DFT results

## rhombohedral AuF6Fe (R-3), fixed RuAuF6 cell
PBEsol results
largest spin moment on one atom: 3.450 μB

## tetragonal Hf2N4VZr (P4mm)
HSE06 results
remark: not the ground state; doubtful
largest spin moment on one atom: 2.087 μB

## trigonal DyMn2O6 (P-31m)
r2SCAN results
largest spin moment on one atom: 5.012 μB

## monoclinic AuMnO2 (C2/m)
MS-PBEl results
remark: not the ground state
largest spin moment on one atom: 3.740 μB

## rhombohedral F6NiSn (R-3), at 5 gigapascals
r2SCAN+rVV10 results
largest spin moment on one atom: 1.760 μB

## monoclinic Gd2O7Si2 (C2/m), (100)-plane biaxial strain: +1.5%
PBEsol+U results
largest spin moment on one atom: 6.848 μB

## monoclinic FeRbS2 (C2/c), fixed RbFeSe2 cell
LDA results
largest spin moment on one atom: 3.019 μB

## rhombohedral F6FeK (R-3m)
r2SCAN+SOC results
largest spin moment on one atom: 2.472 μB
largest orbital moment on one atom, in size: 0.002 μB

## tetragonal CoGa2Se4 (I-42m)
HSE06 results
largest spin moment on one atom: 2.587 μB

## AgO2F6 (P-1), at 1 GPa
BEEF-vdW results
largest spin moment on one atom: 0.441 μB

## rhombohedral Ag2CeCl6Cs (R3), fixed CsNa2CeCl6 cell
PBEsol results
largest spin moment on one atom: 0.975 μB

## CuCrO2 (Cmcm), -1.5% uniaxial strain along [100]
HSE06 results
largest spin moment on one atom: 2.837 μB
experimental value: CuCrO2 (R-3m): ordered moment 2.8 μB (for Cr, give or take 0.2, the largest moment of an elliptical helix, at 5 K, by neutron diffraction, on a single crystal)

## rhombohedral CaCe2O6Zr (R-3)
vdW-DF-cx+U+SOC results
largest spin moment on one atom: 0.935 μB
largest orbital moment on one atom, in size: 0.260 μB

## tetragonal F2Fe2OPb2S2 (I4/mmm), (001)-plane biaxial strain: -2%
HSE06 results
largest spin moment on one atom: 3.447 μB
energy relative to the unstrained cell: 8.132 meV/atom
mean in-plane stress, positive in tension: -3.976 GPa

## MoInO4 (I41md)
HSE12 results
largest spin moment on one atom: 0.604 μB

## LaFeF6 (Fm-3m)
r2SCAN+SOC results
largest spin moment on one atom: 4.298 μB
largest orbital moment on one atom, in size: 0.008 μB

## tetragonal La2Mn2O3Se2 (I4/mmm)
PBEsol+SOC results
largest spin moment on one atom: 4.136 μB
largest orbital moment on one atom, in size: 0.002 μB
experimental value: ordered moment 4.147 μB (for Mn, 6 K, neutron powder diffraction)

## cubic F6MnRb2V (Fm-3m)
SCAN+rVV10 results
largest spin moment on one atom: 4.580 μB

## Sr2MnSeO6 (I4/m), on the lattice of Sr2MnTeO6
r2SCAN+rVV10 results
largest spin moment on one atom: 2.888 μB

## orthorhombic Ag2FeS4V (Amm2), fixed Ag2FeSnS4 cell
rev-vdW-DF2 results
largest spin moment on one atom: 3.103 μB

## tetragonal Cd3MnSe4 (P-42m), fixed MnHg3Se4 cell
N12 results
largest spin moment on one atom: 4.170 μB

## monoclinic Ba2Er2O5 (C2/m), biaxially strained by +2.25% in the (010) plane, cell otherwise fixed
HSE06 results
largest spin moment on one atom: 2.968 μB

## trigonal Mn2Sb2Sr (P-3m1), (0001)-plane biaxial strain: -2%
HISS results
remark: not the ground state; doubtful: it relaxed to a cell whose proportions differ from the given one's by over 8%
largest spin moment on one atom: 4.721 μB
energy relative to the unstrained cell: 7.710 meV/atom
mean in-plane stress, positive in tension: -2.150 GPa

## monoclinic BaNiS4Sr2 (C2/c)
vdW-DF-cx results
remark: not the ground state
largest spin moment on one atom: 1.000 μB

## rhombohedral EuHO (R-3m), (0001)-plane biaxial strain: -4.5%
r2SCAN results
largest spin moment on one atom: 6.036 μB
energy relative to the unstrained cell: 44.77 meV/atom
mean in-plane stress, positive in tension: -12.59 GPa

## cubic F6FeV (Fm-3m), fixed FeNbF6 cell
HLE17 results
largest spin moment on one atom: 4.172 μB

## MnZn3Te4 (P-42m), -0.8% biaxial strain in the (110) plane
vdW-DF2 results
largest spin moment on one atom: 4.103 μB

## rhombohedral Br6HfMn (R-3)
HISS results
largest spin moment on one atom: 4.713 μB

## Mg3Mn2HgS6 (P3m1)
TASK results
remark: not the ground state
largest spin moment on one atom: 4.552 μB

## MgVI4 (R-3m)
LDA results
largest spin moment on one atom: 2.967 μB

## trigonal Mn8SeTe7 (P3m1)
r2SCAN results
remark: not the ground state
largest spin moment on one atom: 4.635 μB

## orthorhombic FeO (Cmc2_1), fixed CoO cell
HSE06 results
largest spin moment on one atom: 3.548 μB
experimental value: FeO (Fm-3m): ordered moment 4.03 μB (for Fe, for the composition Fe₀.₉₉O, at 8 K, by neutron diffraction, on a powder)